We ran PBEsol on KTlBr2 in P-3m1 and found that its average volume per atom is 35 Å³/atom. When Ba2SrTi3O9 in P4mm is calculated with PBE, the formation energy from the elements is -3.1 eV/atom. When delta-WC is calculated with r²SCAN, the average volume per atom is 10 Å³/atom. Experimentally, it has a volume of 10.38 Å³/atom (diffraction). When PbSc2SnO6 in P4/mmm is calculated with PBE (remark: without LO-TO splitting), the highest phonon wavenumber at q = 0 (without LO–TO splitting) is 678 cm^-1.